First-principles data

Q: What does r2SCAN give for tetragonal CaGe2Pd2 (I4/mmm)?
A: The atomic volume is 18.8 Å^3/atom.

Task: estimate the r2SCAN result for La3Bi2Te (Immm).
Answer: plasma energy ħω_p (r2SCAN) 3.25 eV, r2SCAN resistivity of a square wire of width 8 nm at 300 K 48.4 uOhm cm, electron-phonon resistivity at 77 K in the Ziman approximation 5.35 uOhm cm, τ_Drude (300 K, r2SCAN) 17.3 fs, phonon-limited (1/ρ)(dρ/dT) at T = 300 K from r2SCAN 0.346 % per K and ratio of the largest to the smallest principal resistivity calculated with r2SCAN 1.06

Task: estimate the DD-r2SCANH with spin-orbit coupling result for tetragonal InO4Pa (I4_1/amd).
Answer: DD-r²SCANH direct–fundamental gap difference E_g,dir − E_g 0.07 eV

Task: estimate the Boltzmann equation in r2SCAN+rVV10, with Hg's mass set to 112.4 result for tetragonal CdHg2MgS4 (I-42m) (temperature: 300, mass of: Hg, mass: 112.4).
Answer: share of κ_lat due to interband phonon tunnelling at 300 K (r2SCAN, Boltzmann equation, mass substitution on one element) 13.50 %, 4-phonon to total scattering rate ratio τ_4ph⁻¹/τ_tot⁻¹ for heat-carrying modes with one element's mass rescaled (phonon BTE, r2SCAN, 300 K) 44.1 %, phonon mean free path at 50% cumulative lattice thermal conductivity at 300 K (BTE, r2SCAN, one element's mass changed) 13.3 nm, lattice thermal conductivity along the a axis at 300 K from the Boltzmann transport equation in r2SCAN with the atomic mass of one element changed 1.12 W m-1 K-1, phonon thermal conductivity along the b axis at T = 300 K from r²SCAN Boltzmann transport calculations with the mass of one atomic species modified 1.12 W m-1 K-1 and phonon thermal conductivity in the c direction at 300 K from the BTE with r2SCAN force constants and one element assigned a different mass 0.79 W m-1 K-1

Q: What does r2SCAN give for hexagonal scandium monotelluride (ScTe) (P6_3/mmc)?
A: The K_0 is 69 GPa.

Q: What does Ziman's formula (on r2SCAN's electron-phonon coupling, with PBEsol's spin-orbit correction) give for tetragonal HfN4Y4 (I4/m)?
A: The temperature coefficient of the phonon-limited resistivity at 300 K (r2SCAN, with any spin-orbit correction) is 0.431 % per K.

Q: What does r2SCAN give for cubic Co4CuS8 (F-43m)?
A: The atomic volume is 15.8 Å^3/atom.

Task: estimate the r2SCAN, with independent particles result for ZrTaB4 (P6/mmm).
Answer: thin-film extinction coefficient (k) at λ = 365 nm 2.32 and refractive index n of the film at 365 nm 2.54

Q: What does r2SCAN+rVV10 give for the (110) surface of AgGaTeSe (I212121)?
A: The specific surface energy is 0.42 J m-2.

Q: What does r2SCAN give for tetragonal GeScTb (I4/mmm)?
A: The atomic volume is 23.3 Å^3/atom.

Q: What does r2SCAN give for YNbN2 (P63/mmc)?
A: The Λ at κ_cum/κ_L = 0.5 (r2SCAN phonon BTE, 300 K) is 155.2 nm and the four-phonon contribution to the total scattering rate of heat-carrying phonons at 300 K (BTE, r2SCAN) is 9.3 %.

Task: estimate the r2SCAN result for tetragonal LaMn2Si2 (I4/mmm).
Answer: width of the photon-energy interval showing hyperbolic behaviour 0.00 eV, C* 4, lightness L* 76, CIE a* -2, CIELAB yellow-blue coordinate b* 3 and minimum plasma energy over polarizations 2.21 eV

Q: What does G₀W₀@HSE06 with spin-orbit coupling give for monoclinic GaIn3N4 (Cm) (start: HSE06)?
A: The calculated energy band gap is 1.31 eV.

Task: estimate the r2SCAN result for cubic Mo7Nb9 (Pm-3m).
Answer: magnetization M 0.00 μB per atom

Q: What does r2SCANh give for tetragonal GeMoO4 (I4_1md)?
A: The formation energy per atom is -1.89 eV/atom.

Task: estimate the HSE06 result for LiNbO3-type magnesium metastannate.
Answer: calculated minimum direct energy gap 4.32 eV

Q: What does Meep, on r2SCAN give for hexagonal Nb6Sn6Tb (P6/mmm)?
A: The polarization extinction ratio (PER) of the wire grid at 365 nm is 32.9 dB and the transmission of the wire grid at 365 nm is 65 %.

Task: estimate the r2SCAN+rVV10 result for Y2GeO5 (C2/c).
Answer: K_0 79 GPa

Q: What does Boltzmann transport with scattering in proportion to the density of states (r2SCAN's bands fitted to HSE06's, with spin-orbit coupling) give for Bi2Sb2Te3Se3 (R3m) (temperature: 600, bands: hse06, doping: 19)?
A: The Seebeck coefficient α at 600 K for 10¹⁹ cm⁻³ electron doping with relaxation time τ ∝ 1/DOS is -127 μV/K and the p-type Seebeck coefficient S (10¹⁹ cm⁻³, 600 K, DOS-proportional scattering) is 97 μV/K.

Task: estimate the r2SCAN result for CdMoTeO6 (P-421m) (remark: without LO-TO splitting).
Answer: maximum zone-center phonon frequency (no LO-TO splitting) 973 cm⁻¹

When BaGeMg (P4/nmm) is measured, the volume is 28.42 Å³/atom (diffraction).
Task: estimate the r2SCAN result for tetragonal BaGeMg (P4/nmm).
Answer: atomic volume 29.0 Å^3/atom

Q: What does r2SCAN give for TaMo2O6 (P42/mnm)?
A: The atomic volume is 11.6 Å^3/atom.

Q: What does r2SCAN give for orthorhombic CGaV3 (Cmcm)?
A: The atomic volume is 12.0 Å^3/atom.

Q: What does Boltzmann equation in r2SCAN, with Te's mass set to 32 give for wurtzite magnesium telluride (temperature: 300, mass of: Te, mass: 32.0)?
A: The share of κ_lat due to interband phonon tunnelling at 300 K (r2SCAN, Boltzmann equation, mass substitution on one element) is 0.33 %, the 4-phonon to total scattering rate ratio τ_4ph⁻¹/τ_tot⁻¹ for heat-carrying modes with one element's mass rescaled (phonon BTE, r2SCAN, 300 K) is 18.8 %, the phonon mean free path at 50% cumulative lattice thermal conductivity at 300 K (BTE, r2SCAN, one element's mass changed) is 134.9 nm, the lattice thermal conductivity along the a axis at 300 K from the Boltzmann transport equation in r2SCAN with the atomic mass of one element changed is 19.24 W m-1 K-1, the phonon thermal conductivity along the b axis at T = 300 K from r²SCAN Boltzmann transport calculations with the mass of one atomic species modified is 19.24 W m-1 K-1 and the phonon thermal conductivity in the c direction at 300 K from the BTE with r2SCAN force constants and one element assigned a different mass is 19.40 W m-1 K-1.